Meep, on r2SCAN run on orthorhombic Ba6Bi6O17 in #71 finished: extinction ratio of the wire grid at 365 nm = 5.5 dB, pass-axis transmittance of the wire grid at 365 nm = 76 %
r²SCAN run on monoclinic BaSr2Mn2Si4O14 in #5 finished: formation energy from the elements = -2.99 eV per atom
r2SCAN+U run on honeycomb layered Na3Co2SbO6 finished: bulk modulus B0 = 113 GPa
r²SCAN run on monoclinic Sc2AlN in #15 finished: rigidity modulus = 83 GPa, Young modulus = 198 GPa
optB86b-vdW run on 1T-RhTe2 finished: magnetization M = 0.00 μ_B/atom
an optimally tuned hybrid (PBE-based, with a spin-orbit correction) run on stannite Cu2CdSiTe4 finished: theoretical difference between the minimum direct gap and the fundamental gap with the optimally tuned hybrid functional = 0.05 eV
r²SCAN run on Cd3AlO4 in I-42m finished: magnetization M = 0.00 μ_B/atom
HSE06 run on tetragonal Si2BP in #122 finished: theoretical smallest valence-to-conduction band separation at the same k-point = 0.94 eV
a fit to the RPA's screening (on r2SCAN's bands) run on wurtz-stannite Cu2MgSiS4 finished: inverse screening length = 1.28 Å⁻¹
PBEsol run on hexagonal ZrAuGa (0001) in #187 finished: work function Φ = 3.06 eV
HSE06 run on double perovskite La2MnTiO6 (remark: with a line 90% as strong at 204 cm⁻¹) finished: ν (strongest IR line, HSE06) = 360 cm⁻¹
the Bethe-Salpeter equation for an X-ray absorption spectrum (on r2SCAN's bands) run on monoclinic Ho3ONSe2 in #12 finished: O K-edge XANES first-peak cross section (BSE) = 1.02 Mb
r2SCAN+DMFT at 600 K with a fixed double counting run on YMn6Sn6 in P6/mmm finished: paramagnetic-state power factor at 600 K from dynamical mean-field theory = 0.0 μW/(cm K²), κe(600 K) from paramagnetic DMFT = 6.7 W m-1 K-1
r2SCAN, from the Fermi surface run on SrAl2Ge2 in P-3m1 finished: ⟨ħω_p⟩ = 0.81 eV
DD-RSH-CAM with spin-orbit coupling run on orthorhombic CuAlSeS in #24 finished: theoretical VBM–CBM gap = 3.32 eV
optB86b-vdW run on monoclinic YC in #12 finished: magnetization M = 0.00 μ_B/atom
r2SCANh run on orthorhombic Ag2CdGeS4 in #31 finished: high-frequency dielectric constant ε∞ = 5.78, min. optical phonon freq. (Γ point) = 30 cm⁻¹, maximum phonon frequency ω_max at Γ (with NAC) = 413 cm⁻¹
r2SCAN+rVV10 run on rhombohedral Ca3Ga2O6 in #166 finished: formation energy from the elements = -2.65 eV per atom
HSE06 run on Ag2PdO2 in Immm finished: theoretical VBM–CBM gap = 1.12 eV
r²SCAN run on tetragonal RbLiCdSe2 in #119 finished: κL along a at 300 K (BTE, r2SCAN) = 1.36 W m-1 K-1, lattice thermal conductivity along the b axis at 300 K (BTE, r2SCAN) = 1.36 W m-1 K-1, lattice thermal conductivity along the c axis at 300 K (BTE, r2SCAN) = 0.67 W m-1 K-1, r2SCAN BTE mean free path Λ50 at 50% thermal conductivity accumulation at 300 K = 14.5 nm, isotopically pure average lattice thermal conductivity at 300 K (r2SCAN, BTE) = 1.14 W m-1 K-1, 4-phonon to total scattering rate ratio for heat-carrying modes (phonon BTE, r2SCAN, 300 K) = 25.1 %
r2SCAN+rVV10 run on monoclinic Th4OsBi3 (10-1) in #13 finished: work function Φ = 3.67 eV
r²SCAN run on V5C2 in C2/c finished: density = 6.25 g/cm3, formation energy with respect to competing phases = 42 meV atom⁻¹, atomisation energy per atom = 5.96 eV per atom, DOS at EF = 0.39 per eV per atom
r²SCAN run on Ruddlesden–Popper Sr3Ru2O7 in #139 finished: cell volume per atom = 13.1 Å³ per atom [observed: volume 12.96 Å³/atom (diffraction)]
DD-RSH-CAM with spin-orbit coupling run on Al2Ge4O11 in P-1 finished: theoretical DD-RSH-CAM minimum direct gap minus fundamental gap = 0.00 eV
revTPSS run on tetragonal LaFeSi in #129 finished: cell volume per atom = 19.4 Å³ per atom
r²SCAN run on monoclinic La2Pd2Al (110) in #15 finished: surface energy γ = 1.04 J m⁻²
HSE06 run on Li8SiO6 in P63cm finished: magnetization M = 0.00 μ_B/atom
r2SCAN+D4 run on α-MoO3 in Pnma finished: κ_lat along the highest-conductivity axis (T = 300 K, r2SCAN+rVV10) = 11.3 W m-1 K-1
r²SCAN run on orthorhombic SrCu5Al7 in #44 finished: cell volume per atom = 15.1 Å³ per atom
r2SCAN's bands fitted to HSE06's (with spin-orbit coupling) run on orthorhombic ordered Sn0.5Ge0.5Se in #26, temperature: 600, bands: hse06, doping: 19 finished: band gap Eg used in the calculation (HSE06 including spin–orbit interaction, overlap counted as negative) = 1.09 eV
HSE06 run on monoclinic YTa3O9 in #11 finished: theoretical smallest valence-to-conduction band separation at the same k-point = 5.11 eV, theoretical E_gap with SO coupling = 4.93 eV
r²SCAN run on tetragonal ordered Mg0.2Zn0.8S (100) in #82 finished: surface energy γ = 0.73 J m⁻²